Simulation summary

ZnScNb2N4 in R3m / the learned potential PET-MAD, at its own relaxed structure and not DFT's / equilibrium volume predicted by a machine-learned interatomic potential 10.96 Å^3/atom / E_f (MLIP energies, MLIP-relaxed geometries) -1.284 eV/atom / formation energy with respect to competing phases, with relaxations and energies from the same ML interatomic potential 56 meV per atom
Ru2P2S in Pnnm, No. 58 / r²SCAN+rVV10 / density 6.23 g/cc / ΔE vs. competing phases 276 meV per atom / atomisation energy per atom 5.17 eV/atom / DOS at the Fermi level 0.38 per eV per atom
α-Fe2O3, share: 12 / HSE06 with 12% exact exchange / band gap calculated using HSE06 with 12% Hartree–Fock exchange 1.93 eV; vs expt.: band gap = 2.1 eV (300 K)
TlPb2BiO4 in Pmn21, No. 31, carriers: holes / HSE06 with spin-orbit coupling where it matters, averaged at 300 K, over all directions / average effective mass of holes with the HSE06 hybrid functional 2.52 m0
NaCaSb in F-43m, No. 216 / r2SCAN / density 3.08 g/cc / ΔE vs. competing phases 6 meV per atom / atomisation energy per atom 2.86 eV/atom
ScCrCAs in P63mc, No. 186 / r2SCAN / formation enthalpy -0.55 eV/atom
Sr2MoO5 in Pnma, No. 62 / r2SCAN / volume 15.1 Å^3/atom
Hf2TiNi9 in R-3m, No. 166, (0001) slab, spin-unpolarized / r2SCAN / surface formation energy 2.32 J m⁻²
ordered Ba0.75Ca0.25O in Amm2, No. 38, (0 1 1) slab / r2SCAN (remark: may be polar) / surface formation energy 0.47 J m⁻²
Y4N2SeS2 in C2/m, No. 12 / r2SCAN / shear modulus μ 45 GPa / Young's modulus (Y) 114 GPa
V7Tc7Ni3Al4B14 in Amm2, No. 38 / r2SCAN / shear modulus μ 172 GPa / Young's modulus (Y) 423 GPa
Cr2UO6 in P42/mnm, No. 136 / r²SCAN+U / volume 11.4 Å^3/atom; vs expt.: Cr2UO6 (P-31m): volume = 11.07 Å³/atom (diffraction)